DFT results

Compound & Symmetry & Case & Theory & Remark & Calculated band gap [eV] & measured \\
\hline
CaLuGaSi & Amm2 & on the lattice of CaLaGaSi & optB86b-vdW & - & 0.00 & - \\
LaH2Br & R-3m & at 4.5 GPa & HISS & - & 3.65 & - \\
GaAl$_5$N$_4$P$_2$ & P3m1, #156 & - & r²SCAN & - & 0.00 & - \\
In$_3$GaAl$_2$Sb$_6$ & P3m1, #156 & - & TASK & - & 0.40 & - \\
TlAlPAs & Cc, #9 & - & TM & - & 0.73 & - \\
SrBi2S6 & P-31m & +1% uniaxial strain along [1-100] & r²SCAN & - & 0.20 & - \\
tungsten(V) oxytribromide & C2/m, #12 & uniaxial [100] strain of +2%, laterally clamped & HSE06 & - & 0.00 & - \\
BaMg$_2$AsSb & P3m1, #156 & - & r2SCANh & - & 1.56 & - \\
Ga$_2$SeS & P2/m, #10 & - & HSE06+D3 & - & 2.16 & - \\
B$_6$As$_5$N & P31m, #157 & - & HSE06 & - & 1.60 & - \\
CuAu-ordered Ga2PAs & P-4m2 & - & PBEsol & - & 1.04 & GaP0.5As0.5 (alloy, F-43m): band gap 2.05 eV \\
Zr$_4$V$_4$Sn$_3$Ge & I4mm, #107 & - & HSE12s & - & 0.00 & - \\
KIrS$_2$ & R3m, #160 & - & SOGGA11-X & - & 4.39 & - \\
Fe$_3$TiSi$_2$ & P$\bar{3}$m1, #164 & - & HSE06 & - & 1.54 & - \\
monoclinic KO3Cl & P21/m & - & PBE0-1/3 & - & 9.08 & band gap 8.0 eV (reflection and photoemission yield spectra) \\
Zn$_3$SeTe$_2$ & Pmm2, #25 & - & TPSSh & - & 1.69 & - \\
indium orthoarsenate & I4$_1$/a, #88 & - & HSE06 & doubtful: two programs disagree under PBEsol & 3.49 & - \\
Cd$_2$Zn$_2$STe$_3$ & Pmm2, #25 & - & r2SCANh & - & 1.66 & - \\
SOBr2 & P21/m & - & DD-RSH-CAM & - & 4.61 & - \\
La$_2$Ni$_2$Zn & C2/m, #12 & - & HSEsol & - & 0.00 & - \\
Cd$_2$ZnSeTe$_2$ & I$\bar{4}$m2, #119 & shear strain of +3.6% between the [001] and [100] directions & B1WC & doubtful: the k-mesh, or the interpolation on it, may be too coarse & 1.32 & - \\
LuAuOS & Cmme, #67 & keeping the LaAuOS lattice & RS-DDH & - & 1.20 & - \\
LaYCu$_2$S$_4$ & P$\bar{3}$m1, #164 & (11$\bar{2}$0)-plane biaxial strain: -0.75% & TASK & - & 2.72 & - \\
Ba$_4$P$_2$O & Cmce, #64 & - & HSE06 & - & 1.62 & - \\
MgZrIrIn & F-43m & +3% uniaxial strain along [110] & HSE06 & - & 1.01 & - \\
BaZn$_2$O$_3$ & Immm, #71 & - & HSE06 & - & 3.14 & - \\
Sr$_2$CdO$_3$ & Imm2, #44 & (001)-plane biaxial strain: +2.4% & WC & - & 1.38 & - \\
gamma′-TaCo$_3$ & - & (111)-plane biaxial strain: +2.4% & HISS+SOC & - & 0.00 & - \\
Pt$_6$Ge$_2$Si & P$\bar{6}$2m, #189 & - & optPBE-vdW & - & 0.00 & - \\
chalcopyrite copper indium ditelluride & - & - & PBEsol+D3 & - & 0.18 & band gap 0.95 eV \\
cadmium tetraphosphide & P2$_1$/c, #14 & keeping the MgP$_4$ lattice & HSE06 & - & 0.80 & unstrained CdP4 (monoclinic, P21/c): band gap 1.0 eV \\
Cu$_2$GaAlO$_4$ & Pnnm, #58 & - & HSE06 & - & 3.03 & CuAl0.5Ga0.5O2 (alloy, R-3m): band gap 2.84 eV (optical absorption) \\